Simulation summary

Compound  Space group  Case  Method  Mean atomic volume [Å³ per atom]  lab value
GeLiRhZr  F$\bar{4}$3m  -  PET-OMAD-S (machine-learned potential)  14.8  -
F$_3$O$_3$Rb$_3$W  R3  -  CHGNet 0.3.0+D3(BJ) (machine-learned potential)  19.3  -
GeI$_2$  P3m1  -  DFT (LDA)  33.6  GeI2 (P-6m2): volume 32.94 Å³/atom (diffraction)
LaRuSn  P4/nmm  -  BEEF-vdW  25.7  -
GaInTe$_3$  Cmc2$_1$  -  rVV10  33.5  -
Cd2Hg3Zn3S8  P3m1  -  DFT-PBEsol  22.8  -
Pt$_2$SnSr$_2$  Immm  -  PET-OMat-S (machine-learned potential)  25.8  -
Al$_3$AsBP$_3$  Pmm2  (001) in-plane biaxial strain of -0.75%  optB86b-vdW  18.6  -
AlAsOSi  P4/nmm  -  DFT-PBEsol  16.1  -
Hg$_5$MgSe$_4$Te$_2$  P31m  -  DFT-PBEsol  30.2  -
Be$_4$HgS$_5$  I$\bar{4}$m2  -  PET-OMAD-S+D3(BJ) (machine-learned potential)  15.5  -
Ge$_4$Mo$_3$Si$_2$  C222  -  DFT-PBEsol  14.3  -
Ga7AlSe8  P3m1  -  rVV10  25.7  -
AsCu$_2$S$_4$Zn  I$\bar{4}$2m  -  DFT-r2SCAN  19.3  -
zincblende BeO  -  -  AFQMC  6.9  BeO (P63mc): volume 6.90 Å³/atom (diffraction)
BaO2  Immm  -  PBEsol+D3(BJ)  17.3  BaO2 (I4/mmm): volume 16.52 Å³/atom (diffraction)